When C4H4N8 (P21/c) at ambient pressure is measured, the volume is 10.52 Å³/atom (293 K, diffraction). Within r2SCAN+D3(BJ), monoclinic C4H4N8 [P2_1/c] (pressurized to 2 GPa) is found to have a volume per atom of 9 Å³ per atom.
Within PET-OMAD-S (machine-learned potential), rhombohedral rubidium lanthanum sulfide RbLaS2 [R-3m] is found to have a modulus of rigidity (Hill average) of 18.01 GPa, an isotropic Young's modulus in the Voigt–Reuss–Hill (VRH) scheme of 45.64 GPa, a C11 of 62.92 GPa, a C12 of 25.86 GPa, a C13 of 15.93 GPa and a C33 of 55.26 GPa.
trigonal hafnium zirconium niobium selenide HfZrNbSe6 [P3m1] was studied in PET-OMat-S (machine-learned potential) (remark: doubtful: it relaxed to a cell whose proportions differ from the given one's by over 8%), where its E_f equals -0.8 eV atom⁻¹.
C12H12Sb2S2 [P-1] (at 3 GPa) was studied in HSE12s, where its calculated bandgap equals 1.6 eV.
Within PBEsol, monoclinic barium arsenide BaAs3 [C2/m] (uniaxial strain ε = +1% along [001]) is found to have an average DOS within approximately ±0.2 eV of the Fermi level of 0.122 states/eV per atom, an elastic strain energy of 0.420 meV per atom and an applied uniaxial stress (σ > 0 for tension) of 0.512 GPa.
Cd5BeS3Te3 [Cm] was studied in r2SCAN, where its orientationally averaged effective hole mass (harmonic average) equals 0.335 m₀.
Ni2CuAl4 [R-3m] was studied in MACE-MPA-0 (machine-learned potential), where its volume per atom equals 13 Å³ per atom.
Within r2SCAN, orthorhombic hafnium molybdenum tungsten nitride HfMoWN3 [Imm2] is found to have a distance from N to its farthest first-shell neighbor of 2.133 angstrom.
Within TASK, orthorhombic Cl [Cmce] (pressurized to 1.5 GPa) (remark: doubtful) is found to have an orientationally averaged effective hole mass (harmonic average) of 1.658 m₀.
Within HSE06, Ni2AgCu5 [Pmm2] (-2% uniaxial strain along [100]) is found to have a calculated bandgap of 0.0 eV.
rhombohedral Ag2TeI6 [R-3] was studied in optB88-vdW (remark: without LO-TO splitting), where its ω_max(Γ) equals 150 cm⁻¹.
Within LDA, tetragonal Cu2CaSiTe4 [I-42m] is found to have a volume per atom of 28 Å³ per atom.
Within r2SCAN, trigonal Mg2Hg4SSe5 [P3m1] (-3% (0001) biaxial strain) is found to have a strain component in the direction normal to (0001) of 2.734 %.
tetragonal intermetallic Fe4Ni [I4/m] was studied in SevenNet-l3i5 (machine-learned potential), where its volume per atom equals 12 Å³ per atom.
As measured, NaScO2 (R-3m) has a = 3.166, c = 16.27 Å (diffraction). O3-NaScO2 was studied in r2SCAN, where its length of lattice vector a equals 3.163 angstrom, its lattice constant c equals 16.17 angstrom, its ρ_calc equals 3.554 g/cm3, its mean distance to the closest neighbouring atom equals 2.207 angstrom, its minimum distance from Sc to its nearest neighbors equals 2.137 angstrom and its distance from Sc to its farthest first-shell neighbor equals 2.137 angstrom.
Within HSE06, orthorhombic magnesium indium oxide MgIn2O4 [Cmce] is found to have a calculated minimum vertical band gap of 2.263 eV and an orientationally averaged effective hole mass (harmonic average) of 0.855 m₀.
rhombohedral hafnium zirconium oxide HfZr3O8 [R-3m] was studied in MACE-MPA-0 (machine-learned potential), where its compression modulus equals 235 GPa.
SiSn [P3m1] (-2.25% biaxial strain in the (0001) plane) was studied in GFN1-xTB (tight binding), where its elastic strain energy equals 9.332 meV per atom and its average in-plane stress (σ_xx + σ_yy)/2 (tensile > 0) equals -2.471 GPa.
tetragonal intermetallic Zr2CdAl [P4/mmm] was studied in PBEsol, where its volume per atom equals 20 Å³ per atom.
Within r2SCAN, pseudobrookite Sc2TiO5 (+2.4% (001) biaxial strain) is found to have a distance from Sc to its farthest first-shell neighbor of 2.232 angstrom and a strain component in the direction normal to (001) of -1.463 %.
tetragonal Sr2CoO2Cl2 [I4/mmm] was studied in optB88-vdW (remark: doubtful: it includes the strain energy of another functional's geometry), where its E_f equals -2.5 eV atom⁻¹.
Within MACE-MPA-0 (machine-learned potential), tetragonal intermetallic MoPd8 [I4/mmm] (+1.5% (001) biaxial strain, out-of-plane dimension fixed) is found to have an elastic strain energy of 7.491 meV per atom and an average in-plane stress (σ_xx + σ_yy)/2 (tensile > 0) of 4.983 GPa.
Within LDA, Y3Ru2Al [P4/mmm] is found to have a calculated bandgap of 0.0 eV.
When CaIn2S4 (Fd-3m) is measured, the band gap is 1.98 eV. tetragonal calcium indium sulfide CaIn2S4 [I422] was studied in evGW0@r2SCAN, where its calculated minimum vertical band gap equals 3.778 eV.